First-principles data

When ZnHfO<sub>3</sub> (R3c, #161) is calculated with r2SCAN meta-GGA, the average electron effective mass is 0.41 m0.
When ordered HgSe<sub>0.5</sub>Te<sub>0.5</sub> (P-4m2, #115) (P-4m2 atomic arrangement with 33% mixed pairs) is calculated with HSE06 hybrid DFT, the theoretical E<sub>g</sub> is 0.0 eV.
We ran DFT (PBEsol) on SrYMg<sub>4</sub>Co<sub>2</sub> (Amm2, #38) (using the SrYMg<sub>4</sub>Pt<sub>2</sub> cell parameters) and found that its theoretical E<sub>g</sub> is 0.0 eV.
We ran r2SCAN meta-GGA on YHBrI (P-3m1, #164) (remark: doubtful: it includes the strain energy of another functional's geometry) and found that its formation energy per atom is -1.7 eV atom⁻¹.
When wolframite-type gallium orthotantalate (P2/c, #13) is calculated with HSE06 hybrid DFT, the theoretical minimum vertical band gap is 5.412 eV.
We ran r2SCAN meta-GGA on Ni<sub>3</sub>Ga<sub>2</sub>Se<sub>2</sub> (R-3m, #166) and found that its reflectivity at 589 nm is 44.93 %, its 589 nm refractive index is 3.093, its absorption index k at 589 nm is 2.390, its 193 nm refractive index is 1.629 and its absorption index k at 193 nm is 2.455.
When Sc<sub>4</sub>AuAg<sub>2</sub>In (R-3m, #166) is calculated with HSE06 hybrid DFT, the bulk modulus B is 89 GPa.
We ran MACE-MPA-0 (machine-learned potential) on LuAgP2 (P4/nmm) and found that its formation energy per atom is -0.7 eV atom⁻¹.
We ran r2SCAN meta-GGA on Zr<sub>2</sub>NiSbP (P6<sub>3</sub>/mmc, #194) (using the Zr<sub>2</sub>NiAsP cell parameters) (remark: doubtful) and found that its N(E) within ~0.2 eV of E<sub>F</sub> is 0.345 states/eV per atom.
Measurements on CH7N7O4 (Pc) find a = 3.599 Å (single crystal, 293 K, single-crystal X-ray diffraction, on the paper's own axes). We ran r²SCAN+D3(BJ) on CH7N7O4 (Pc) (at 1 GPa) and found that its a-axis length is 3.308 Å, its lattice constant b is 7.199 Å, its length of lattice vector c is 13.66 Å, its mass density is 1.859 g/cm^3, its mean nearest-neighbor separation is 1.115 Å and its shortest bond length from H to its first coordination sphere is 1.008 Å.
We ran PET-OMat-S (machine-learned potential) on VCo<sub>2</sub> (Immm, #71) and found that its formation energy per atom is -0.1 eV atom⁻¹.
When PdMnO<sub>2</sub> (R-3m, #166) is calculated with DFT (PBEsol) (remark: doubtful), the V/N is 10 Å³ per atom.
We ran r2SCAN meta-GGA on Fe<sub>5</sub>Ni<sub>6</sub>Ga (C2/m, #12) and found that its total magnetic moment per atom is 1.5 μ_B/atom.
When Ag<sub>4</sub>In<sub>3</sub>Sn<sub>3</sub> (P2/c, #13) is calculated with N12, the N(E) within ~0.4 eV of E<sub>F</sub> is 0.394 states/eV per atom.
When Be<sub>12</sub>Ti (I4/mmm, #139) is calculated with r2SCAN meta-GGA, the formation energy per atom is -0.2 eV atom⁻¹.
We ran rev-vdW-DF2 on ZrHfSnS<sub>6</sub> (P3m1, #156) and found that its single-crystal elastic constant C33 is 36.02 GPa, its single-crystal elastic constant C44 is 10.25 GPa, its ν<sub>H</sub> is 0.226 and its hole conductivity effective mass (directional harmonic mean) is 0.759 m0.